First-principles data

Formula; Symmetry; System; Functional; Calculated VBM–CBM gap [eV]; expt.
Al3B2N6Sc; P3m1; -; PBEsol; 2.36; -
HfSi8Ti2Zr; Amm2; ε_biax = -2% in the (001) plane; PBE; 0.00; -
Pb2CdF6; I4/mmm; -; r²SCAN+rVV10; 4.16; -
AlLuO6Sc2; R3; -; PBE; 4.47; -
Al2CuNi; P4/mmm; ε_biax = +2% in the (001) plane; PBE; 0.00; -
AgCd; P-6m2; -; PBEsol+SOC; 0.00; AgCd (Pm-3m): band gap = 0 eV (metallic, no gap)
O6SiSnZn2; R3; ε_biax = -1.2% in the (0001) plane; PBE+SOC; 2.63; -
KHgSb; P63/mmc; -3% uniaxial strain along [1-100]; PBE+D3(BJ); 0.00; KHgSb (P63/mmc): band gap = 0.2 eV (roughly, an indirect gap, at 10 K, by angle-resolved photoemission, on a single crystal)
MgCdZnO3; Imm2; +1.5% uniaxial strain along [100]; TASK; 2.02; -
HfS2; P-3m1; lattice parameters set to HfSe2 values; LDA (VWN); 1.24; unstrained HfS2 (1T layered, P-3m1): band gap = 2.0 eV
YAlSi2O7; C2; -; HSE06; 6.60; -
SrAl2SnO6; R32; -; HSE06@PBE; 2.19; -
HfVTi2O8; Cmm2; +1% biaxial strain in the (100) plane, other dimensions held; LAK; 0.63; -
GeS; P63/mmc; -; rev-vdW-DF2; 0.00; GeS (B16, Pnma): band gap = 1.77 eV
ordered Hf0.5Ti0.5O2; P-4m2; -; TPSS; 2.67; Hf0.5Ti0.5O2 (orthorhombic, Pbcn): optical gap = 3.42 eV (film, annealed, indirect allowed transition, XPS Hf:Ti 0.38:0.62, optical absorption)
Cd5S2Se2Te; I4mm; -; SCAN; 0.00; -
As3B2Ga; P3m1; lattice parameters set to AlB2As3 values; HSE06; 0.79; -
ordered Mg0.4Zn0.6O; Cm; -1.5% biaxial strain parallel to (001), zero out-of-plane strain; AM05; 1.79; Mg0.4Zn0.6O (alloy, wurtzite, P63mc): optical gap = 4.35 eV (film, 298 K, direct-gap plot, excitonic edge, barrier layer, optical transmittance)
BaO6SrTi2; P4mm; ε_biax = +1% in the (110) plane; PBE; 1.82; Ba0.5Sr0.5TiO3 (alloy, Pm-3m): optical gap = 3.2 eV (film, spin-coated at 8000 rpm on Si(100), annealed 850 C, reflectance Tauc plot)
Cu2TaNbS6; Pmc21; -; r²SCAN0; 1.97; -
Al2Ti; P-3m1; -; LDA; 0.00; -
MgCd2STe2; Imm2; +1% biaxial strain in the (100) plane; TASK; 2.09; -
ordered Ta1.5Nb0.5O5; Pm; uniaxially strained by +1% along [010]; PBEsol; 1.40; -
ordered Ge0.5Si0.5O2; P63; at a pressure of 9 GPa; WC; 4.45; -